Simulation summary

At the PBEsol level, CuZn8 (I4/mmm) shows a volume of 14 Å³ per atom.

At the MACE-MPA-0 (machine-learned potential) level, Ti3NbCo4Si4 (Pm) shows a volume of 15 Å³ per atom.

At the PET-MAD-S 1.6 (machine-learned potential) level, ordered Sn<sub>0.2</sub>Ge<sub>0.8</sub>Se<sub>0.8</sub>Te<sub>0.2</sub> (R3m) shows a volume of 26 Å³ per atom.

According to PBEsol, Sc<sub>3</sub>Lu<sub>5</sub>C<sub>6</sub> (P1) has a volume of 14 Å³ per atom.

According to r2SCAN, SnIn<sub>2</sub>CdAsP<sub>3</sub> (Cm) has a volume of 26 Å³ per atom.

According to r2SCAN, BiCd<sub>2</sub>Ag<sub>3</sub>O<sub>6</sub> (C2/m) has a volume of 16 Å³ per atom.

According to r2SCAN, Ba2AuSb (Fm-3m) has a volume of 35 Å³ per atom.

At the OFR2 level, BiCdK (P4/nmm) shows a volume of 33 Å³ per atom.

Experimentally, Al (Fm-3m) has a volume of 16.60 Å³/atom (diffraction). According to PET-OMAD-S (machine-learned potential), Al (I4/mmm) has a volume of 16 Å³ per atom.

According to r2SCAN, PdNi2AuIn6 (Pm) has a volume of 19 Å³ per atom.

According to r2SCAN, ordered LaCuAs<sub>0.5</sub>P<sub>0.5</sub> (C2/m) has a volume of 21 Å³ per atom.

According to r2SCAN, Mn<sub>2</sub>TaHf (Fm-3m) has a volume of 15 Å³ per atom.

According to vdW-DF2, ordered Mo<sub>0.5</sub>W<sub>0.5</sub>Pt (C2/m) has a volume of 17 Å³ per atom.

According to PET-MAD-S 1.6 (machine-learned potential), MoTa<sub>2</sub>N<sub>3</sub> (Pmc2<sub>1</sub>) has a volume of 11 Å³ per atom.

At the Stillinger-Weber (force field) level, Cd3ZnS3Se (Cm) shows a volume of 24 Å³ per atom.

At the PET-OMAD-S (machine-learned potential) level, CuPdAu7 (P312) shows a volume of 16 Å³ per atom.

At the PET-OMat-S (machine-learned potential) level, PtPd3Ge2Si2 (P4mm) shows a volume of 15 Å³ per atom.

At the HSE06 level, Cd4STe3 (P-43m) shows a volume of 33 Å³ per atom.

According to PET-OMat-S (machine-learned potential), Al<sub>4</sub>PdSi (R-3m) has a volume of 18 Å³ per atom.

According to MACE-MPA-0 (machine-learned potential), Ga<sub>6</sub>Ni<sub>2</sub>Co (P-3m1) has a volume of 15 Å³ per atom.

At the PBEsol level, KAgC2 (P4/mmm) shows a volume of 23 Å³ per atom.

At the PBEsol level, SrCaF2 (R-3m) shows a volume of 22 Å³ per atom.

According to PBEsol, SnY<sub>4</sub>SbSe<sub>2</sub> (P2/m) has a volume of 26 Å³ per atom.

At the PBEsol level, Ru<sub>2</sub>MoNb<sub>3</sub> (P4/mmm) shows a volume of 16 Å³ per atom.

According to r2SCAN, ZrTiPd2 (P4/mmm) has a volume of 17 Å³ per atom.

According to PBEsol, Al<sub>2</sub>SiS (I-42d) has a volume of 22 Å³ per atom.

At the SevenNet-0 (machine-learned potential) level, HfZnCuLiS<sub>4</sub> (P222) shows a volume of 21 Å³ per atom.

According to PET-MAD-S 1.6 (machine-learned potential), AlCu<sub>2</sub>Zr<sub>5</sub> (I4/mmm) has a volume of 19 Å³ per atom.

At the OFR2 level, AlWMoTa (I4/mmm) shows a volume of 16 Å³ per atom.

According to PBEsol, Ca3Zn9In2Ga (Fmm2) has a volume of 20 Å³ per atom.

At the PET-OMat-S (machine-learned potential) level, ordered Sn<sub>0.25</sub>Ge<sub>0.75</sub>S<sub>0.5</sub>Se<sub>0.5</sub> (Cm) shows a volume of 24 Å³ per atom.

At the PET-MAD-S 1.6 (machine-learned potential) level, AlCuAg<sub>2</sub> (P4mm) (remark: doubtful: it relaxed to a cell whose proportions differ from the given one's by over 8%) shows a volume of 15 Å³ per atom.